DFT results

With DD-PBE0, we obtain for Mo_Mg in orthorhombic MgSiN₂ (substitution level 1/8) (remark: doubtful) a calculated largest energy gap near the Fermi level of 2.601 eV. As measured, undoped MgSiN2 (Pna21) has a band gap of 5.6 eV (X-ray emission and absorption). With DFT-PBEsol, we obtain for P_Se (site 3 of 3) in monoclinic CdZn₂Se₃ (Cc) (substitution level 1/18) a calculated largest energy gap near the Fermi level of 0.899 eV and a calculated energy of the lowest unoccupied state relative to the highest occupied state of 0.000 eV. With hybrid DFT (HSE06), we obtain for Sn_Pb in galena (PbS) (dopant: Sn, 12.5%) (remark: doubtful: the cell, or its vacuum, may be too small for this result) a calculated largest energy gap near the Fermi level of 0.382 eV and a calculated energy of the lowest unoccupied state relative to the highest occupied state of 0.382 eV. Experiment gives undoped PbS (NaCl type, Fm-3m) a band gap of 0.42 eV. With hybrid DFT (HSE06), we obtain for C_N in monoclinic Y₄AlSiNO₈ (P2₁/c) (substitution level 1/4) a calculated largest energy gap near the Fermi level of 2.219 eV, a calculated energy of the lowest unoccupied state relative to the highest occupied state of 2.219 eV, a total spin magnetic moment of the cell of 1 μ_B and a maximum spin magnetic moment on a single atom of 0.420 μ_B. In experiments on undoped Y4AlSiNO8 (P21/c), the band gap is 4.56 eV (powder, 295 K, diffuse reflectance). With hybrid DFT (HSE06), we obtain for Ga6P3As2Sb (Pm) a calculated largest energy gap near the Fermi level of 1.217 eV and a calculated energy of the lowest unoccupied state relative to the highest occupied state of 1.217 eV. With DFT-PBEsol, we obtain for H_Si in 2H-SiC (substitution level 1/24) a calculated largest energy gap near the Fermi level of 1.437 eV and a calculated energy of the lowest unoccupied state relative to the highest occupied state of 0.000 eV. Measurements on undoped SiC (2H, P63mc) find a band gap of 3.2 eV. Calculations on stannite Cu₂ZnGeS₄ (I4̄2m) with DD-r²SCANH yield a calculated largest energy gap near the Fermi level of 1.628 eV and a calculated energy of the lowest unoccupied state relative to the highest occupied state of 1.628 eV. Experiment gives it a band gap of 2.25 eV (stannite, 300 K, direct). Calculations on I_Cl (site 1 of 2) in rhombohedral Na₂CaGeCl₆ (R3) (substitution level 1/24) with DFT-PBEsol yield a calculated largest energy gap near the Fermi level of 3.676 eV and a calculated energy of the lowest unoccupied state relative to the highest occupied state of 3.676 eV. Calculations on Rh_Si in tetragonal ZrSiO₄ (I4₁/amd) (dopant: Rh, 12.5%) with DFT-PBEsol (remark: doubtful) yield a calculated largest energy gap near the Fermi level of 1.663 eV. When undoped ZrSiO4 (body-centred tetragonal, I41/amd) is measured, the band gap is 6.5 eV (approximate). Calculations on B_Al in orthorhombic ScIn₂Al₂N₅ (Imm2) (substitution level 1/10) with DD-RSH-CAM yield a calculated largest energy gap near the Fermi level of 3.053 eV and a calculated energy of the lowest unoccupied state relative to the highest occupied state of 3.053 eV. Calculations on Al_Ga in orthorhombic GeGa₂O₄ (Ama2) (substitution level 1/12) with DD-r²SCANH yield a calculated largest energy gap near the Fermi level of 5.964 eV and a calculated energy of the lowest unoccupied state relative to the highest occupied state of 5.964 eV. With hybrid DFT (HSE06), we obtain for triclinic In₃Ga₂P₄Sb (P1) a calculated largest energy gap near the Fermi level of 1.069 eV and a calculated energy of the lowest unoccupied state relative to the highest occupied state of 1.069 eV. With hybrid DFT (HSE06), we obtain for TlSe-type InGaTe₂ a calculated largest energy gap near the Fermi level of 0.235 eV and a calculated energy of the lowest unoccupied state relative to the highest occupied state of 0.235 eV. Calculations on tetragonal SnGeSi₂O₈ (P4̄) with optB86b-vdW yield a calculated largest energy gap near the Fermi level of 3.726 eV and a calculated energy of the lowest unoccupied state relative to the highest occupied state of 3.726 eV. Calculations on Ge_Si in monoclinic Cu₂ZnSiSe₂Te₂ (C2) (substitution level 1/4) with hybrid DFT (HSE06) yield a calculated largest energy gap near the Fermi level of 1.062 eV and a calculated energy of the lowest unoccupied state relative to the highest occupied state of 1.062 eV. Calculations on S substituting for Se in CsCuZnSe2 (Cmme) (12.5% S) with GW (G₀W₀@PBEsol) (remark: doubtful: the step to a band edge, which was taken from another method's bands, may not hold here) yield a calculated largest energy gap near the Fermi level of 3.002 eV and a calculated energy of the lowest unoccupied state relative to the highest occupied state of 3.002 eV. With HISS, we obtain for a free-standing 2D crystal of Ni₂Se₃S a calculated largest energy gap near the Fermi level of 0.586 eV and a calculated energy of the lowest unoccupied state relative to the highest occupied state of 0.586 eV. With DSH, we obtain for V substituting for Si in Cu2HgSiS4 (Pmn21) (1 in 4) a calculated largest energy gap near the Fermi level of 1.902 eV, a calculated energy of the lowest unoccupied state relative to the highest occupied state of 1.902 eV, a total spin magnetic moment of the cell of 1 μ_B and a maximum spin magnetic moment on a single atom of 1.127 μ_B. Calculations on Pb_Cu in orthorhombic K₂CuNbS₄ (Fddd) (substitution level 1/4) with hybrid DFT (HSE06) yield a calculated largest energy gap near the Fermi level of 1.466 eV, a calculated energy of the lowest unoccupied state relative to the highest occupied state of 0.971 eV, a total spin magnetic moment of the cell of 1 μ_B and a maximum spin magnetic moment on a single atom of 0.224 μ_B. Calculations on In_Ag in alpha-AgGaO₂ (R3̄m) (substitution level 1/13) with hybrid DFT (HSE06) yield a calculated largest energy gap near the Fermi level of 1.704 eV and a calculated energy of the lowest unoccupied state relative to the highest occupied state of 1.704 eV. In the lab, undoped AgGaO2 (3-layer polytype, R-3m) shows a band gap of 2.5 eV (powder, diffuse reflectance). Calculations on neutral Vac_Se (site 5 of 5) in trigonal In₈TeS₂Se₅ (P3m1) (periodic cell with 48 atoms) with r²SCAN+D3(BJ) yield a calculated largest energy gap near the Fermi level of 0.603 eV and a calculated energy of the lowest unoccupied state relative to the highest occupied state of 0.603 eV. Calculations on Sb_Se in triclinic IrPS₃Se (P1̄) (substitution level 1/6) with HSE06+D3(BJ) yield a calculated largest energy gap near the Fermi level of 1.445 eV and a calculated energy of the lowest unoccupied state relative to the highest occupied state of 0.000 eV. With hybrid DFT (HSE06), we obtain for a neutral Se vacancy (next to 3 Hf) in a sheet of Hf2ZrSe6 (27-atom cell) a calculated largest energy gap near the Fermi level of 1.433 eV. Calculations on Sb_P (site 2 of 2) in monoclinic CsSiP₂O₇F (P2₁) (substitution level 1/8) with optB88-vdW yield a calculated largest energy gap near the Fermi level of 3.442 eV and a calculated energy of the lowest unoccupied state relative to the highest occupied state of 3.442 eV.